crystal; space group; case; functional; remark; mean atomic volume [Å³ per atom]; experiment
MoTi3Se8; P-6m2, #187; -; GFN1-xTB (tight binding); doubtful: it relaxed to a cell whose proportions differ from the given one's by over 8%; 19.6; -
shandite-type Sn2Ni3S2; R-3m, #166; pressurized to 20 GPa; rev-vdW-DF2; -; 14.3; Sn2Ni3S2 (R-3m) at ambient pressure: volume 16.25 Å³/atom (diffraction)
Ga2S2Te; I4_1md, #109; pressurized to 4 GPa; PET-OMat-S+D3(BJ) (machine-learned potential); -; 22.4; -
Ga3InO6; Cm, #8; pressurized to 1.5 GPa; MACE-MPA-0 (machine-learned potential); -; 12.0; -
K4CuAgP2; C2/m; +1% biaxial strain in the (100) plane; SevenNet-l3i5 (machine-learned potential); -; 28.2; -
MgPb2Sn3S6; P4/mmm; -; PET-MAD-S 1.6 (machine-learned potential); -; 24.6; -
half-Heusler BiNiSc; -; -2.4% (001) biaxial strain; r²SCAN; -; 19.4; -
Ta2SrBaO6; Fm-3m, #225; -; SevenNet-0 (machine-learned potential); -; 13.8; -
Mg; I4/mmm; -; DFT-LDA; -; 21.6; Mg (P63/mmc): volume 23.79 Å³/atom (diffraction)
InKSe2; I-42d, #122; -; PET-OMat-S+D3(BJ) (machine-learned potential); -; 31.8; InKSe2 (C2/c): volume 31.17 Å³/atom (diffraction)
Ge3Si5C4; Pm; -2.4% biaxial strain in the (100) plane; GGA-PBE; -; 13.5; -
Hf2PbSrO6; P4_2/mcm, #132; -; MACE-MPA-0 (machine-learned potential); -; 14.1; -
wurtzite gallium(III) nitride; P6_3mc, #186; -1% (0001) biaxial strain; GGA-PBE; -; 11.6; unstrained GaN (P63mc): volume 11.52 Å³/atom (diffraction)
MnFeNi6; P4/mmm; +3% uniaxial strain along [001]; MEAM (force field); -; 11.4; -
Sn2AuPd; P-3m1, #164; uniaxial strain ∥ [0001]: -1.5%; PET-OMat-S (machine-learned potential); -; 22.1; -
Ni5PtFe2; Pmm2, #25; uniaxial strain ∥ [001]: +3%; GGA-PBEsol; -; 11.4; -
Pt2Ga3; P-3m1; -; GGA-PBEsol; -; 16.3; volume 15.95 Å³/atom (diffraction)
SbGaSe2Te; R3m, #160; -; PET-MAD-S 1.6+D3(BJ) (machine-learned potential); -; 26.1; -
RuHfSr2O6; I4/m, #87; -; SCAN; -; 12.8; -
GeMoCSn; R3m; -; DFT-LDA; -; 17.2; -
GaInAl2O6; P-3m1, #164; -; GGA-PBE; -; 10.6; -
Pb5Se3Te2; C2/m; -2.4% biaxial strain in the (0001) plane; PET-OMat-S (machine-learned potential); -; 31.4; -
Sr4VNbO8; Cmmm; -; PBE+U; -; 14.6; -
chromium tantalate; Pmn2_1, #31; -; PET-OMat-S (machine-learned potential); -; 12.6; -